DFT results

We ran DFT (r2SCAN) on a neutral vacancy on the O sublattice (VO) (2-fold site) in BiO4Sb [Cmmm] (24-atom cell) and found that its average outward displacement of the defect's nearest neighbors is 0.162 Å and its largest displacement magnitude among host-lattice atoms is 0.486 Å.

When an As-for-Se substitution (AsSe) (6-fold site) in a sheet of ordered Sb2Se1.5Te1.5 (1 in 6) is calculated with revTPSS, the work function φ is 5.18 eV.

We ran B3LYP on a neutral vacancy on the Pt sublattice (VPt) in PtSiZr [Pnma] (24-atom cell) and found that its theoretical ε(lowest unoccupied) − ε(highest occupied) is 0.000 eV.

When ordered In0.5Al0.5P [Pmn2_1] is calculated with PBE0@PBE, the theoretical VBM–CBM gap is 2.72 eV. Experimentally, In0.5Al0.5P (zincblende random alloy, F-43m) has a smallest direct gap of 2.6 eV (film, low-temperature optical absorption).

We ran HSE06@PBE on an isolated sheet of Ga3In3S2Se4 [Cm] (1 layer) and found that its valence band maximum below the vacuum level is 6.33 eV.

When BiNbTe4 [Pmn2_1] is calculated with PET-OMAD-S (machine-learned potential), the average volume per atom is 30.3 A^3/atom.

When ordered ZnSn0.5Si0.5O3 [R3] is calculated with DFT (PBEsol), the cell parameter a is 5.078 Å, the c-axis lattice parameter is 13.68 Å, the volumetric mass density is 6.090 g/cc, the average nearest-neighbour interatomic distance is 1.875 Å and the mean Zn–neighbor distance (3 nearest neighbors) is 2.005 Å.

When a neutral vacancy on the O sublattice (VO) in ordered BaZr0.5Ti0.5O3 [Fm-3m] (40-atom cell, from the pure elements) is calculated with MACE-MPA-0 (machine-learned potential), the formation enthalpy is 5.18 eV.

When a neutral Bi vacancy in BiCrO3 [R32] (30-atom cell) is calculated with AM05, the theoretical largest spacing between adjacent energy levels near the Fermi level is 0.364 eV and the theoretical ε(lowest unoccupied) − ε(highest occupied) is 0.000 eV. In experiments on undoped BiCrO3 (monoclinic distorted perovskite, C2/c), the band gap is 1.4 eV (powder, soft X-ray emission and absorption).

When C2MoTa [P-6m2] is calculated with r2SCAN+rVV10, the density of electronic states g(E) within roughly 0.4 eV on either side of the Fermi level is 0.479 states/eV per atom.

When BeMgS4Zn2 [R3m] is calculated with optB88-vdW, the theoretical largest spacing between adjacent energy levels near the Fermi level is 2.756 eV and the theoretical ε(lowest unoccupied) − ε(highest occupied) is 2.756 eV.

We ran HSE06@PBE on InAlO3 [R32] and found that its theoretical largest spacing between adjacent energy levels near the Fermi level is 3.904 eV and its theoretical ε(lowest unoccupied) − ε(highest occupied) is 3.904 eV.

When Li7BiO6 [R3] is calculated with PBE0+D3(BJ)-ATM (remark: doubtful), the theoretical largest spacing between adjacent energy levels near the Fermi level is 4.445 eV.

We ran DFT (LDA) on a (100) slab of ordered Si0.5Ge0.5C [P-4m2] (11.0 Å film, hydrogen-capped) (remark: doubtful: it includes the strain energy of another functional's geometry) and found that its E_surf with the bulk solid and H2 molecules as reference states is -0.334 J/m².

We ran DFT (r2SCAN) on a (110) slab of C11b Si2W (11.4 Å film) and found that its work function φ is 4.26 eV. As measured, Si2W (I4/mmm) has a work function of 4.62 eV.

We ran DFT (PBEsol) on a (110) slab of ordered Ga0.5Al0.5N [P4/mmm] (6.2 Å film) and found that its average nearest-neighbour interatomic distance is 2.040 Å, its film thickness t from the outermost nuclear positions is 4.277 Å and its minimum interatomic distance is 1.977 Å.